Simulation summary

ZrTi₃Si₄ (Pm), +1.8% shear deformation between [100] and [010] by PBE → electronic density of states near the Fermi level (within about 0.2 eV) 0.320 states/eV per atom, strain energy per atom 1.381 meV/atom, shearing stress (τ) 1.560 GPa
hexagonal FeTe, uniaxial strain ε = -0.5% along [0001] by r2SCAN → electronic density of states near the Fermi level (within about 0.2 eV) 0.819 states/eV per atom, average Fermi velocity 3.413 10⁵ m/s, spin polarization near the Fermi level -36.12 %, largest on-site spin moment 2.213 μ_B [observed: unstrained FeTe (P4/nmm): ordered moment 2 μB (for Fe, approximate value, slight excess Fe, neutron diffraction)]
LaMn₂Si₂ (I4/mmm), (001)-plane biaxial strain: +3% by r2SCAN → electronic density of states near the Fermi level (within about 0.2 eV) 0.652 states/eV per atom, spin polarization near the Fermi level -21.86 %, largest on-site spin moment 2.300 μ_B [observed: unstrained LaMn2Si2 (I4/mmm): ordered moment 2.4 μB (for Mn, roughly, the total moment in a canted structure, at 2 K, by neutron diffraction)]
TiV2 (Fd-3m) by r2SCAN → electronic density of states near the Fermi level (within about 0.2 eV) 2.712 states/eV per atom
Hf₂GeSn (R3m) by MS2 → electronic density of states near the Fermi level (within about 0.2 eV) 0.600 states/eV per atom, average Fermi velocity 2.752 10⁵ m/s
Ge3Sn (Fm-3m), on the lattice of Ni3Sn by PBEsol → electronic density of states near the Fermi level (within about 0.2 eV) 0.414 states/eV per atom, average Fermi velocity 14.93 10⁵ m/s
FeVO₄ (Cmmm) by LDA → electronic density of states near the Fermi level (within about 0.2 eV) 0.745 states/eV per atom, spin polarization near the Fermi level -57.37 %, largest on-site spin moment 1.237 μ_B [observed: FeVO4 (P-1): ordered moment 4.51 μB (for Fe, the largest of three sites, along the ellipse's major axis, at 2 K, by neutron diffraction)]
WN (F-43m) by PBE → electronic density of states near the Fermi level (within about 0.2 eV) 0.916 states/eV per atom
B2 MgSc, uniaxial strain ε = -1% along [110] by r2SCAN → electronic density of states near the Fermi level (within about 0.2 eV) 1.071 states/eV per atom, average Fermi velocity 3.555 10⁵ m/s, strain energy per atom 0.498 meV/atom, tension-positive uniaxial stress -0.722 GPa
Sn₄C₃Ge (P3m1) by r2SCAN+rVV10 → electronic density of states near the Fermi level (within about 0.2 eV) 0.215 states/eV per atom
ScMn2AlAs (I4mm), on the lattice of GdMn2AlAs by r2SCAN → electronic density of states near the Fermi level (within about 0.2 eV) 0.713 states/eV per atom, spin polarization near the Fermi level -12.49 %, largest on-site spin moment 3.013 μ_B
Ni₃Al (Pm-3m), in the Ni₃Sb lattice by PBE → electronic density of states near the Fermi level (within about 0.2 eV) 0.958 states/eV per atom, average Fermi velocity 2.223 10⁵ m/s, spin polarization near the Fermi level -55.82 %, largest on-site spin moment 0.299 μ_B [observed: unstrained Ni3Al (cubic Cu3Au type (L1_2), Pm-3m): ordered moment 0.075 μB (for Ni, magnetisation)]
HfTaNb2C4 (Cmmm) by PBE → electronic density of states near the Fermi level (within about 0.2 eV) 0.332 states/eV per atom, modulus of rigidity (Hill average) 205.6 GPa, Hill-averaged Young's modulus 499.5 GPa, Poisson's ratio from the Hill-averaged bulk and shear moduli 0.215, isotropic aggregate V_P 7.281 km/s, polycrystalline transverse sound velocity 4.388 km/s
A15 Ti₃Ir, (111)-plane biaxial strain: -3% by r2SCAN → electronic density of states near the Fermi level (within about 0.2 eV) 1.136 states/eV per atom, strain energy per atom 12.45 meV/atom, mean biaxial stress (tension positive) -6.309 GPa
Sn₂CGe (P3m1) by PBE (remark: doubtful) → electronic density of states near the Fermi level (within about 0.2 eV) 0.214 states/eV per atom, average Fermi velocity 3.980 10⁵ m/s
Ti₃MoSi₃Ge (Pmm2), (100)-plane biaxial strain: +2.4% by LDA → electronic density of states near the Fermi level (within about 0.2 eV) 0.644 states/eV per atom
IrCo₄Ni₂ (Cm) by LDA → electronic density of states near the Fermi level (within about 0.2 eV) 1.372 states/eV per atom, spin polarization near the Fermi level -26.05 %, largest on-site spin moment 1.552 μ_B
α-Zr (P63/mmc) by r2SCAN → electronic density of states near the Fermi level (within about 0.2 eV) 0.849 states/eV per atom, average Fermi velocity 3.761 10⁵ m/s
BiFeO₃ (R3c), (10-10)-plane biaxial strain: -1% by PBEsol → electronic density of states near the Fermi level (within about 0.2 eV) 0.646 states/eV per atom, spin polarization near the Fermi level -65.88 %, largest on-site spin moment 2.340 μ_B [observed: BiFeO3 (R3c): ordered moment 3.9 μB (for Fe, give or take 0.2, including the spin that spreads onto neighbouring oxygen, at 5 K, by inelastic neutron scattering, on a single crystal)]
HfZrN₂ (C2/m), uniaxial strain ε = +1.5% along [001] by BLYP → electronic density of states near the Fermi level (within about 0.2 eV) 0.259 states/eV per atom
ScGeSbTe₄ (R3m) by optB88-vdW (remark: doubtful) → electronic density of states near the Fermi level (within about 0.2 eV) 0.078 states/eV per atom
InHgB₂C₂ (P-3m1) by LDA → electronic density of states near the Fermi level (within about 0.2 eV) 0.335 states/eV per atom
Hg2SSe (R-3m) by BLYP → electronic density of states near the Fermi level (within about 0.2 eV) 0.460 states/eV per atom, average Fermi velocity 4.522 10⁵ m/s
HfVSe₄, 2D sheet, in the HfVS₄ lattice by PBEsol → electronic density of states near the Fermi level (within about 0.2 eV) 0.512 states/eV per atom, spin polarization near the Fermi level 42.43 %, largest on-site spin moment 0.910 μ_B
AuLiZn₂ (Fm-3m), in the AuScZn₂ lattice by revTPSS → electronic density of states near the Fermi level (within about 0.2 eV) 0.261 states/eV per atom, average Fermi velocity 12.41 10⁵ m/s
Ni₂Si₃ (P-3m1), in the Pt₂Si₃ lattice by LAK → electronic density of states near the Fermi level (within about 0.2 eV) 0.561 states/eV per atom
1T-TiSe₂ by r2SCAN → electronic density of states near the Fermi level (within about 0.2 eV) 0.244 states/eV per atom, average Fermi velocity 3.917 10⁵ m/s
CuCo3 (Cmmm), on the lattice of IrCo3 by RPBE → electronic density of states near the Fermi level (within about 0.2 eV) 1.256 states/eV per atom, average Fermi velocity 2.410 10⁵ m/s, spin polarization near the Fermi level -75.84 %, largest on-site spin moment 1.780 μ_B
HgGeSe3, sheet by PBEsol → electronic density of states near the Fermi level (within about 0.2 eV) 0.502 states/eV per atom
AlWMo2 (P2/m) by PBEsol → electronic density of states near the Fermi level (within about 0.2 eV) 0.702 states/eV per atom, average Fermi velocity 4.079 10⁵ m/s
Ta₂TiVC₄ (C2/m), uniaxial strain ε = -2% along [010] by PBEsol → electronic density of states near the Fermi level (within about 0.2 eV) 0.398 states/eV per atom, strain energy per atom 6.718 meV/atom, tension-positive uniaxial stress -10.54 GPa
SnMoS4 (P3m1) by LDA → electronic density of states near the Fermi level (within about 0.2 eV) 0.224 states/eV per atom